monoclinic Co3Se4: theory against experiment

Volume
- calculated, LDA: 14.86 Å³/atom
- calculated, MACE-MPA-0 (machine-learned potential): 16.37 Å³/atom
- calculated, r2SCAN+rVV10: 16.57 Å³/atom
- calculated, PET-OMat-S (machine-learned potential): 16.14 Å³/atom
- calculated, HISS: 17.64 Å³/atom
- calculated, PBE: 16.14 Å³/atom
- calculated, rev-vdW-DF2: 15.89 Å³/atom
- calculated, PBEsol: 15.29 Å³/atom
- calculated, r2SCAN: 16.88 Å³/atom
- calculated, SevenNet-0 (machine-learned potential): 16.28 Å³/atom
- calculated, HSE06: 17.57 Å³/atom
- lab: 16.40 Å³/atom (diffraction)